DFT results

At the DFT-r2SCAN level, indium(III) antimonide-I shows a volume of 35.2 Å³ per atom. When it is measured, the volume is 34.12 Å³/atom (diffraction).
According to DFT-PBEsol, ordered Ga0.25Al0.75As0.75Sb0.25 [Pmm2, No. 25] has a volume of 24.3 Å³ per atom.
According to PET-OMAD-S (machine-learned potential), Ni4TaHfSi4 [Cmmm, No. 65] (at 10 GPa) has a volume of 12.3 Å³ per atom.
According to DFT-PBEsol, SnAuSb [F-43m, No. 216] has a volume of 25.4 Å³ per atom.
According to DFT-HSE06, ordered PbBe2S1.5Se1.5 [P3m1, No. 156] has a volume of 21.1 Å³ per atom.
According to DFT-HSE06, ordered Ga0.25Al0.75 [C2/m, No. 12] has a volume of 16.6 Å³ per atom.
At the DFT-PBEsol level, IrAsO4 [I41md, No. 109] shows a volume of 10.4 Å³ per atom.
At the PET-OMat-S (machine-learned potential) level, BiAg2NaBr6 [R3, No. 146] shows a volume of 31.3 Å³ per atom.
At the MS-PBEl level, MgZr3N [Pm-3m] shows a volume of 18.5 Å³ per atom.
At the DFT-PBEsol level, CuAgBa2Sb2 [P-6m2, No. 187] shows a volume of 29.3 Å³ per atom.
At the DFT (LDA) level, ordered Hf0.5Ti0.5GeO4 [Cmmm, No. 65] shows a volume of 10.2 Å³ per atom.
According to DFT-HSE06, MgCaH2N2 [Pnnm, No. 58] has a volume of 9.4 Å³ per atom.
At the DFT-r2SCAN level, ordered ZnYCuAs1.5P0.5 [Cm, No. 8] (-1% biaxial strain in the (001) plane) shows a volume of 18.8 Å³ per atom.
According to HISS, AuRh [I41/amd, No. 141] has a volume of 15.9 Å³ per atom.
According to DFT-PBEsol, AlIn2AsSb2 [P3m1, No. 156] has a volume of 30.5 Å³ per atom.
At the DFT-PBEsol level, w-boron arsenide (at 12 GPa) shows a volume of 12.7 Å³ per atom. In experiments on BAs (F-43m) at ambient pressure, the volume is 13.63 Å³/atom (diffraction).
At the DFT-HSE06 level, TaPtCuZn [F-43m] shows a volume of 14.7 Å³ per atom.
According to DFT-PBEsol, InGa5N6 [P3m1, No. 156] has a volume of 12.0 Å³ per atom.
At the HSE06+D3(BJ) level, V4Se3S5 [Cm] shows a volume of 18.0 Å³ per atom.
According to r2SCAN-L, InSr2Si [Amm2, No. 38] has a volume of 31.9 Å³ per atom.
According to vdW-DF3-opt1, CdSiF6 [R-3, No. 148] has a volume of 12.0 Å³ per atom.
According to OFR2, zincblende gallium(III) phosphide [F-43m, No. 216] has a volume of 20.0 Å³ per atom. In experiments on GaP (F-43m), the volume is 20.24 Å³/atom (diffraction).
At the DFT-r2SCAN level, calcium pyrotantalate [Fd-3m, No. 227] (at 5 GPa) shows a volume of 12.5 Å³ per atom. Measurements on Ca2Ta2O7 (Fd-3m) at ambient pressure find a volume of 12.67 Å³/atom (diffraction).
According to r2SCAN-L, WLuO4 [Cmmm, No. 65] has a volume of 12.7 Å³ per atom.